First-principles data

formula & symmetry & case & method & remark & result & experimental value \\
\hline
Sr$_{2}$MgReO$_{6}$ & Fm-3m & +3.6% shear strain between [001] and [110] & PBE & - & average nearest-neighbor distance 2.114 Å; shortest center-to-vertex distance in the Sr coordination polyhedron 2.775 Å; first-shell Sr bond distance (max.) 2.867 Å & - \\
InGa$_{3}$P$_{4}$ & Cm & +3.6% biaxial strain in the (100) plane & LDA & - & electron effective mass 0.10 m_0 & - \\
TiNbCN & R3m & +2.25% shear strain between [1-100] and [0001] & PBEsol & - & computed electronic band gap 0.00 eV & - \\
Lu2TaNbO8 & Immm & +2.4% uniaxial strain along [001] & PET-OMAD-S (machine-learned potential) & - & E$_{strain}$ 2.675 meV/atom; stress along the uniaxial loading direction (positive for tension) 2.851 GPa & - \\
Hf$_{2}$Ti$_{2}$AlN$_{3}$ & P-3m1 & +0.75% biaxial strain in the (0001) plane & PBEsol & - & computed electronic band gap 0.00 eV & - \\
Pb2TiSnO6 & P4mm & - & WC & doubtful: it includes the strain energy of another functional's geometry & formation energy -1.93 eV per atom & - \\
TaPt$_{3}$S$_{6}$Se$_{2}$ & P2/m & +2% biaxial strain in the (100) plane & PBE+D3(BJ) & doubtful: the average over energy may be far from the value at the Fermi level itself, and can even change the other way & density of states N(E) averaged over approximately E$_{F}$ ± 0.4 eV 0.344 states/eV per atom & - \\
beta-In$_{2}$Se$_{3}$ & R-3m & - & r²SCAN+D3(BJ) & - & mean atomic volume 25.4 Å³/atom & volume 27.85 Å³/atom (diffraction) \\
Ga$_{3}$AlAs$_{4}$ & Amm2 & -4.5% uniaxial strain along [001], other dimensions held & PBE & - & hole effective mass m$_{h}$* harmonically averaged over directions 0.105 m_0; E$_{strain}$ 15.96 meV/atom; stress along the uniaxial loading direction (positive for tension) -4.784 GPa & - \\
GeSn5N8 & F-43m & +3% uniaxial strain along [001] & SCAN & - & electron effective mass 0.11 m_0 & - \\
orthorhombic AuTe₂I & Pmma & - & r2SCAN & doubtful & density of states N(E) averaged over approximately E$_{F}$ ± 0.2 eV 0.100 states/eV per atom & - \\
InGaScAlSe$_{6}$ & R3 & - & WC & doubtful & electron effective mass 0.15 m_0 & - \\